## Mg6V4As2O21 in C2
DFT-r2SCAN results
static dielectric constant: 28.6

## YNi$_2$RhPt$_2$ in Cmmm
DFT-r2SCAN results
remark: the magnetic order is undecided
magnetic moment: 0.00 μB per atom

## BiCrO$_3$ in R3c
DFT-r2SCAN results
magnetic moment: 0.00 μB per atom
expt.: BiCrO3 (C2/c): saturation moment per atom 0.01 μB (in a saturating field, approximate weak net moment of antiferromagnet, below 120 K)

## BaN$_2$ in C2/c
r²SCAN+D3 results
volume: 18.2 Å³ per atom
expt.: volume 18.39 Å³/atom (295 K, diffraction)

## cubic perovskite CsMgH$_3$, carriers: holes
PBEsol, with the gap widened to HSE06's results
electronic permittivity with the gap widened to HSE06's: 3.9
static permittivity with the gap widened to HSE06's: 11.8

## In$_4$SiO$_4$ in I4$_1$/a
G₀W₀@r²SCAN (with r²SCAN's spin-orbit coupling added) results
calculated least direct gap by G0W0 with spin-orbit coupling: 1.21 eV
calculated excess of the least direct gap over the band gap by G0W0 with spin-orbit coupling: 0.24 eV

## Cs3LaI4Br2 in P42/m
r²SCAN+rVV10 results
lowest optical vibration: -8 cm⁻¹
top vibration frequency: 171 cm⁻¹

## B1 YN
DFT-r2SCAN results
formation energy: -1.96 eV per atom
expt.: formation enthalpy -71.5 kcal/mol (fcc, 298 K)

## TiSn$_2$O$_4$ in P4$_2$/mbc
DFT-HSE06 results
calculated least direct gap: 1.99 eV
expt.: band gap 1.5 eV (powder, surface photovoltage spectroscopy)

## MgGeAs$_2$ in I$\bar{4}$2d
DFT-r2SCAN results
density: 4.14 g/cm³

## KLi$_2$F$_3$ in I4/mmm
r²SCAN, of the electrons alone, at long wavelengths results
birefringence: 0.001
refractive index: 1.413

## rutile MnF$_2$ in P4$_2$/mnm
r²SCAN+U results
largest atomic moment: 4.26 μB
magnetisation: 0.00 T
lead of parallel spins over the best other order: -18 meV per magnetic atom
expt.: ordered moment 5 μB (rutile, for Mn)